Formula & Space group & Case & Theory & Remark & Calculated band gap [eV] & observed \\
\hline
CdPbSn & #69 & - & DFT (LDA) & - & 0.00 & - \\
ordered Sn$_{0.5}$Ge$_{2.5}$N$_{4}$ & #6 & sheared by +5.4% between the [001] and [010] axes & B3LYP & - & 3.41 & - \\
WGeSiO6 & P2 & -2% biaxial strain in the (001) plane & DFT-PBE & - & 0.59 & - \\
BiInTa$_{2}$Se$_{8}$ & #3 & - & optB88-vdW & doubtful: the gap is so narrow that the bands may be crossed or inverted & 0.11 & - \\
rhombohedral InSe & - & (0001)-plane biaxial strain: -0.5% & PBE+D3(BJ) & - & 0.37 & unstrained InSe (R3m): band gap 1.26 eV (300 K, Photoluminescence) \\
LiHgP & #216 & +3% (111) biaxial strain, out-of-plane dimension fixed & hybrid DFT (HSE06) & doubtful: the gap is so narrow that the bands may be crossed or inverted & 0.09 & - \\
HfNbO4 & P-4m2 & at 15 GPa & revPBE & - & 0.00 & - \\
3R delafossite YCuO$_{2}$ & - & - & LAK & - & 3.00 & YCuO2 (phase not stated): optical gap 3.5 eV \\